Hf2ZrRh in P4/mmm, tetragonal; GGA-PBEsol; c33 176.2 GPa; c44 74.52 GPa; unscreened plasma energy averaged over polarisation directions 4.433 eV; unscreened plasma energy in the basal plane 4.575 eV; Drude ħω_p (c-axis component) 4.135 eV; bulk resistivity × MFP, directional mean 10.78 10⁻¹⁶ Ω m²
TiWGe2Si2 in F222, orthorhombic; GGA-PBEsol; room-temperature resistivity 37.6 μΩ cm
PtAu2 in C2/m, monoclinic, -1.2% [100] uniaxial strain; CHGNet 0.3.0 (machine-learned potential); lowest Γ-point phonon frequency excluding acoustic modes (imaginary reported as negative) 29.59 cm⁻¹
TiRhCo2 in P4/mmm, tetragonal; r2SCAN+rVV10; V/N 12.0 Å^3/atom
beta-AuSe in C2/m, +0.5% uniaxial strain along [001]; r2SCAN+D3(BJ)-ATM+SOC; V/N 23.9 Å^3/atom [experiment: unstrained AuSe (C2/m): volume 23.02 Å³/atom (diffraction)]
Hf2TiAlC4 in Pmmm, orthorhombic; PBEsol+DMFT; largest local d moment surviving at long times in the paramagnet 0.038 Bohr magnetons; maximum equal-time d-shell moment 1.470 Bohr magnetons; quasiparticle mass enhancement factor m*/mb 1.006
Nb2VRh in P4/mmm, tetragonal; HSE (remark: doubtful: it includes the strain energy of another functional's geometry); E_f -0.35 eV/atom
CoAg4Sn in C2/m; r²SCAN; N(E) within ~0.2 eV of EF 0.332 states/eV per atom; spin polarization ratio near the Fermi energy -14.54 %; largest local magnetic moment (spin contribution) 2.030 Bohr magnetons
CsHHfF6 in P1, triclinic; GGA-PBEsol; average electron effective mass 0.60 mₑ
IrAsTe in Pmn21, orthorhombic, under biaxial strain of +1% in the (100) plane; SevenNet-0 (machine-learned potential); V/N 21.3 Å^3/atom
KNa2TlBrCl3 in Pm, monoclinic, under biaxial strain of -1.5% in the (001) plane; GGA-PBEsol; V/N 27.0 Å^3/atom
VW in Cmmm, on the lattice of TaW; GGA-PBEsol; N(E) within ~0.2 eV of EF 1.169 states/eV per atom; mean Fermi speed 4.005 10⁵ m/s; unscreened plasma energy averaged over polarisation directions 6.271 eV; bulk resistivity × MFP, directional mean 6.465 10⁻¹⁶ Ω m²